Computed values

| Formula | Space group | System | Theory | Remark | Result | experiment |
|---|---|---|---|---|---|---|
| half-Heusler MgAgSb | - | at 1.5 GPa | LDA | - | volume 21 Å³/atom | MgAgSb (I-4c2) at ambient pressure: volume = 22.27 Å³/atom (diffraction) |
| In₃GaAs₄ | P4̄m2 | on the lattice of In3GaP4 | PBEsol | doubtful: the gap is so narrow that the bands may be inverted | electron effective mass m* 0.02 mₑ | unstrained In3GaAs4 (alloy, F-43m): electron mass = 0.038 m_e (30 nm, 1.8 K, far-infrared cyclotron resonance) |